Computed values

According to HSE06@PBE, the (11-20) facet of B4 magnesium selenide (4.2 Å slab) has an E_vac − E_CBM of 3.0 eV.
At the DFT (PBE) level, BiAgK2 [Cmcm] shows a lattice constant a of 10.80 Å, a unit-cell parameter b of 8.478 Å and a c of 6.481 Å.
According to DFT (LDA), the (100) facet of Ti2LaKO6 [I-42m] (8.2 Å slab) has an E_vac − E_CBM of 4.1 eV.
According to DFT (PBE), CuPt-ordered GaAlAs2 has a lattice constant a of 4.068 Å, a c of 19.92 Å, a D_calc of 4.303 g/cm3, an avg. NN distance rNN of 2.487 Å and a shortest interatomic distance of 2.484 Å.
According to DFT (PBE), the (110) facet of CrVO4 (chromium vanadate) [I41md] (6.8 Å slab) has a surface energy σ of 0.6 J m⁻².
According to PBE0@PBE, the (110) facet of SnKCsCl6 [F-43m] (11.1 Å slab) has a calculated E_gap of 4.8 eV.
At the MACE-MPA-0 (machine-learned potential) level, Ag3LiO2 [R-3m] shows an average volume per atom of 17 Å³/atom. Measurements on Ag3LiO2 (Ibam) find a volume of 14.10 Å³/atom (diffraction).
According to DFT (PBEsol), the (010) facet of Co5Ir [Cmmm] (10.5 Å slab) has a density of states N(E) averaged over approximately EF ± 0.2 eV of 1.496 states/eV per atom, a spin polarisation near the Fermi level of -33.27 % and a maximum spin magnetic moment on a single atom of 1.760 μB.
According to DFT (LDA), the (010) facet of Re4KRbAs4 [C2/m] (7.9 Å slab) has a surface energy σ of 1.5 J m⁻².
At the DFT (r2SCAN) level, the (10-10) facet of Al5W [P6322] (4.2 Å slab) (remark: doubtful: it includes the strain energy of another functional's geometry) shows a surface energy σ of 2.1 J m⁻².
According to SevenNet-0 (machine-learned potential), B2 ScMg has a heat of formation of -0.1 eV atom⁻¹.
At the DFT (PBE) level, the (11-20) facet of PtTe2 (platinum ditelluride) [P-3m1] (6.1 Å slab) (remark: doubtful: it includes the strain energy of another functional's geometry) shows a surface energy σ of 0.7 J m⁻².